{"compound": "magnesium sulfate", "space_group": "Pmn2_1, no. 31", "method": "PET-OMAD-S (machine-learned potential)", "remark": "without LO-TO splitting", "top zone-centre optical mode [cm⁻¹]": 1204, "expt.": "MgSO4 (Pnma): highest zone-centre phonon 1256 cm⁻¹ (powder, Raman spectroscopy)"}
{"compound": "sodium hydrosulfide", "space_group": "P2_1/m, no. 11", "method": "HSE06 hybrid DFT", "volume [A^3/atom]": 17}
{"compound": "SNF", "space_group": "P-421c", "system": "at 4 GPa", "method": "rVV10", "lowest q = 0 optical phonon frequency ν_opt (minus sign if imaginary) [cm⁻¹]": 66.12}
{"compound": "YInGaAlSb4", "space_group": "Pm, no. 6", "method": "r2SCAN+D3(BJ)", "remark": "doubtful", "mean high-frequency relative permittivity": 12.00, "isotropically averaged refractive index n(λ → ∞)": 3.463}
{"compound": "A15 V3Ir", "system": "uniaxial [001] strain of -3%", "method": "r2SCAN+SOC", "N(E) within ~0.2 eV of EF [states/eV per atom]": 0.551, "strain energy [meV atom⁻¹]": 17.06, "uniaxial tensile stress (negative in compression) [GPa]": -13.67}
{"compound": "MgTiIrGa", "space_group": "F-43m, no. 216", "method": "M05", "calculated energy gap [eV]": 2.4}
{"compound": "SrHgSi", "space_group": "P6_3/mmc, no. 194", "system": "uniaxial [0001] strain of +0.8%", "method": "SOGGA", "calculated energy gap [eV]": 0.0}
{"compound": "Na3ScO3", "space_group": "Pm-3m, no. 221", "method": "OFR2", "calculated lowest direct band-gap energy E_dir [eV]": 2.149}
{"compound": "NiSbTe", "space_group": "Pmn21", "method": "r2SCAN meta-GGA", "intrinsic resistivity at 300 K [uOhm cm]": 19}
{"compound": "SrCaGa", "space_group": "P4/nmm", "method": "r2SCAN meta-GGA", "remark": "without LO-TO splitting", "top zone-centre optical mode [cm⁻¹]": 211}
{"compound": "Ga2GeS", "space_group": "R-3m", "system": "on the lattice of Sc2GeS", "method": "r2SCAN meta-GGA", "N(E) within ~0.2 eV of EF [states/eV per atom]": 0.439, "mean carrier speed at the Fermi energy [10⁵ m/s]": 7.889}
{"compound": "ordered MgSe0.5Te0.5", "space_group": "P4/mmm, no. 123", "method": "rMS-RPBEl", "enthalpy of formation [eV atom⁻¹]": -1.0}
{"compound": "ordered Sn0.9Si0.1", "space_group": "R3m, no. 160", "system": "+3% (0001) biaxial strain, out-of-plane dimension fixed", "method": "r2SCAN meta-GGA", "lowest q = 0 optical phonon frequency ν_opt (minus sign if imaginary) [cm⁻¹]": 28.47}
{"compound": "Sr2AuNi2", "space_group": "Immm, no. 71", "method": "r2SCAN meta-GGA", "D_calc [g/cm3]": 7.493, "mean NN distance [Å]": 2.769, "lattice parameter along the a axis [Å]": 4.493, "lattice parameter b [Å]": 5.283, "c lattice constant [Å]": 9.143, "avg. NN distance at the Au site (4 neighbors) [Å]": 2.640}
{"compound": "CaRh2GeP", "space_group": "I4mm", "system": "on the lattice of BaRh2GeP", "method": "r2SCAN+rVV10", "N(E) within ~0.2 eV of EF [states/eV per atom]": 0.329}
{"compound": "WMoRuNi", "space_group": "Pmmm, no. 47", "method": "HSE06 hybrid DFT", "N(E) within ~0.2 eV of EF [states/eV per atom]": 0.403, "mean carrier speed at the Fermi energy [10⁵ m/s]": 6.855}
{"compound": "AgPN2", "space_group": "I-42d, no. 122", "method": "ωB97X", "calculated energy gap [eV]": 8.5}
{"compound": "potassium fluoroselenite", "space_group": "P2_1/m, no. 11", "system": "uniaxial [100] strain of +1.6%", "method": "r2SCAN meta-GGA", "lowest q = 0 optical phonon frequency ν_opt (minus sign if imaginary) [cm⁻¹]": 47.72}
{"compound": "PdSnBi2", "space_group": "Cmmm, no. 65", "method": "r2SCAN meta-GGA", "remark": "doubtful", "mean carrier speed at the Fermi energy [10⁵ m/s]": 8.518}
{"compound": "In4N3Sb", "space_group": "P3m1", "method": "r2SCAN+D3(BJ)", "volume [A^3/atom]": 20}
{"compound": "Cd3S2Te", "space_group": "R3m", "method": "r2SCAN meta-GGA", "volume [A^3/atom]": 28}
{"compound": "copper zinc silicon sulfide", "space_group": "Pmn2_1, no. 31", "system": "(001) biaxial strain, ε = -1.5%", "method": "PBEsol+U", "calculated lowest direct band-gap energy E_dir [eV]": 1.812, "expt.": "unstrained Cu2ZnSiS4 (wurtz-stannite, Pmn21): smallest direct gap 3.48 eV (single crystal, E parallel to c, extrapolated to 0 K, piezoreflectance)"}
{"compound": "LaIn2BiTe3S", "space_group": "Pm, no. 6", "method": "r2SCAN meta-GGA", "directionally averaged hole effective mass (harmonic mean) [mₑ]": 0.261, "highest Gamma-point phonon wavenumber of the calculated cell [cm⁻¹]": 223.3}
{"compound": "Co2AlGe2", "space_group": "P-3m1, no. 164", "method": "r2SCAN meta-GGA", "ρλ product along [001] [10⁻¹⁶ Ω m²]": 21.54}